Simulation summary

Compound & Symmetry & System & Theory & Remark & Result & experiment \\
\hline
cobalt nickel silicide CoNiSi4 & No. 141 & - & DFT (PBEsol) & - & formation energy -0.55 eV per atom & - \\
(0001) α-quartz GeO2 surface & No. 152 & thickness t = 5.8 Å & DFT-LDA & - & electron affinity (EA) 6.54 eV & - \\
Hf3Ge2 & P4/mbm & (100) surface, 7.1 Å film & rev-vdW-DF2 & doubtful: it includes the strain energy of another functional's geometry & E_surf 2.35 J m-2 & - \\
Hf2ZrC3 & P-3m1 & (10-10) surface, 8.6 Å film & optB88-vdW & - & work function 4.18 eV & - \\
Ge1 Mg2 N4 Si1 & No. 82 & neutral Si vacancy, calculated in a cell of 40 atoms & revTPSS & - & net μ_spin per cell 4 μ_B; largest atomic spin magnetic moment 0.554 μ_B & - \\
P1 S3 Sn1 & - & substitutional Ga on the Sn site in a sheet, 1 in every 6 substituted & HSE06@PBE & - & ionization potential (IP) 5.35 eV & - \\
indium gallium antimonide InGaSb2 & No. 156 & (11-20) surface, thickness t = 4.5 Å & DFT (PBE) & - & electron affinity (EA) 3.70 eV & - \\
Al2 As1 Ga1 P2 & No. 156 & - & DFT (PBE) & - & theoretical widest DOS gap near the Fermi level EF 1.443 eV; theoretical energy separation between the highest filled and lowest empty states 1.443 eV & - \\
(010) Ge1 Si3 surface & No. 26 & hydrogen-terminated film, 6.7 Å thick & DFT (PBEsol) & - & ionization potential (IP) 4.56 eV & - \\
strontium calcium bromide SrCaBr4 & No. 166 & (11-20) surface, thickness t = 5.2 Å & DFT-LDA & - & ionization potential (IP) 6.02 eV & - \\
intermetallic SrCa3Mg8 & No. 156 & - & MACE-MPA-0 (machine-learned potential) & - & Voigt–Reuss–Hill shear modulus 17.38 GPa; Young's modulus (Voigt–Reuss–Hill average) 43.38 GPa; highest phonon frequency at q = 0 for the cell used in the calculation 248.0 cm⁻¹; mixing energy relative to CaMg2 and SrMg2 in the P63/mmc structure 1.442 meV atom⁻¹; Poisson's ratio νH in the Hill approximation 0.248; speed of sound (longitudinal, polycrystalline) 5.209 km/s & - \\
Ga4YInAl4N10 & Pm & - & SevenNet-0 (machine-learned potential) & - & Voigt–Reuss–Hill shear modulus 78.76 GPa; Young's modulus (Voigt–Reuss–Hill average) 208.7 GPa; highest phonon frequency at q = 0 for the cell used in the calculation 705.6 cm⁻¹; mixing energy relative to Ga2InAl2N5 and Ga2YAl2N5 in the R3m structure -13.74 meV atom⁻¹; Poisson's ratio νH in the Hill approximation 0.325; speed of sound (longitudinal, polycrystalline) 7.076 km/s & - \\
marcasite-type RuSb2 & Pnnm & neutral N interstitial, under +0.8% of biaxial strain in the (001) plane, 24-atom cell, Ru-rich & DFT (r2SCAN) & doubtful: it includes the strain energy of another functional's geometry & formation energy 2.57 eV & - \\
zincblende SnGe & - & - & PW91 & - & electronic DOS in a window of about ±0.4 eV centered on the Fermi energy 0.050 states/eV per atom & - \\
Bi2 Sb2 Se1 Te5 & No. 6 & free-standing 2D crystal, 2 monolayers & PBE+D3(BJ) & - & cleaving energy 0.43 J m-2 & - \\
hafnium titanium nitride HfTiN & No. 31 & - & DFT (PBE) & - & lattice parameter a 3.150 angstrom; b 5.199 angstrom; unit-cell parameter c 5.122 angstrom & - \\
Ge1 O4 Sn1 & No. 65 & - & DFT (PBEsol) & - & Voigt–Reuss–Hill shear modulus 105.2 GPa; Young's modulus (Voigt–Reuss–Hill average) 270.7 GPa & - \\
Ga2 S1 Se1 & No. 186 & free-standing 2D crystal, 1 monolayer & HSE06@PBE & - & theoretical energy band gap 3.11 eV & - \\
L21 Ni2MnSn & - & substitutional Sb on the Sn site, dopant: Sb, 25% & DFT (PBE) & - & electronic DOS in a window of about ±0.4 eV centered on the Fermi energy 0.622 states/eV per atom; near-EF spin polarization -24.20 %; net μ_spin per cell 15.58 μ_B; largest atomic spin magnetic moment 3.385 μ_B & - \\
AlN & F-43m & (110) surface, 15.6 Å film & PBE+D3 & - & theoretical lowest direct bandgap 2.868 eV & AlN (F-43m): smallest direct gap = 5.93 eV (film, spectroscopic ellipsometry) \\
D022 VAl3 & I4/mmm & (100) surface, 9.4 Å film & DFT (r2SCAN) & - & work function 4.41 eV & - \\
(110) zincblende BP surface & No. 216 & thickness t = 11.2 Å & revPBE & doubtful: it includes the strain energy of another functional's geometry & E_surf 1.84 J m-2 & - \\
(10-10) intermetallic PdCo2 surface & No. 194 & thickness t = 10.9 Å & DFT (PBE) & - & average nearest-neighbor distance 2.430 angstrom; height difference between the highest and lowest nuclei in the film 9.764 angstrom; separation of the closest pair of atoms 2.364 angstrom & - \\
AlGaO3 & R3c & - & HSE06@PBE & - & theoretical energy band gap 6.00 eV & AlGaO3 (alloy, R-3c): band gap = 6.45 eV (film, XPS energy-loss onset) \\
Y2PtZn & P4/mmm & (110) surface, 10.1 Å film & DFT (PBEsol) & doubtful: it includes the strain energy of another functional's geometry & E_surf 1.18 J m-2 & - \\
intermetallic AgAu3 & No. 221 & - & PET-OMAD-S (machine-learned potential) & - & Voigt–Reuss–Hill shear modulus 28.39 GPa; Young's modulus (Voigt–Reuss–Hill average) 79.97 GPa; mixing energy relative to Ag and Au in the Fm-3m structure -42.84 meV atom⁻¹ & - \\
SrZn2As2 & P-3m1 & (11-20) surface, 8.5 Å film & CHGNet 0.3.0 (machine-learned potential) & - & E_surf 0.29 J m-2 & - \\
LaNO4 & I41/amd & - & MACE-MPA-0 (machine-learned potential) & - & formation energy -1.58 eV per atom & - \\
FeCoNi & Imm2 & (010) surface, 5.3 Å film & DFT (PBEsol) & - & electronic DOS in a window of about ±0.2 eV centered on the Fermi energy 1.244 states/eV per atom; near-EF spin polarization -69.77 %; largest atomic spin magnetic moment 2.824 μ_B & - \\
barium hafnium niobium oxide Ba2HfNbO6 & No. 123 & neutral O interstitial, calculated in a cell of 30 atoms & DFT (PBEsol) & - & maximum host-atom displacement 1.088 angstrom & - \\
S1 Se1 Sn1 & - & free-standing 2D crystal & hybrid DFT (HSE06) & doubtful & ionization potential (IP) 6.53 eV & - \\
(100) Ge1 Pd2 Si1 surface & No. 31 & thickness t = 5.2 Å & DFT (PBE) & doubtful: it includes the strain energy of another functional's geometry & E_surf 1.23 J m-2 & - \\